Calculated properties

| Compound | Space group | measured | Theory | Average volume per atom [Å^3/atom] |
|---|---|---|---|---|
| monoclinic Tl3BSe3 | No. 11 | volume = 27.18 Å³/atom (diffraction) | r2SCAN meta-GGA | 28.6 |
| cubic La3AuO | No. 221 | - | r²SCAN+rVV10 | 24.6 |
| tetragonal Ca5Sn2Bi | No. 140 | - | r2SCAN meta-GGA | 31.8 |
| FeGa2F9 | P-3m1 | - | r²SCAN+rVV10 | 13.6 |
| C54 TiGe2 | - | volume = 15.97 Å³/atom (diffraction) | r²SCAN+rVV10 | 15.7 |
| monoclinic Cs3BAs2 | No. 15 | - | r2SCAN meta-GGA | 39.7 |
| monoclinic BaTi(AsO4)2 | No. 12 | - | HSE06 hybrid DFT | 15.0 |
| orthorhombic LiInTeS | No. 24 | - | r²SCAN+rVV10 | 27.1 |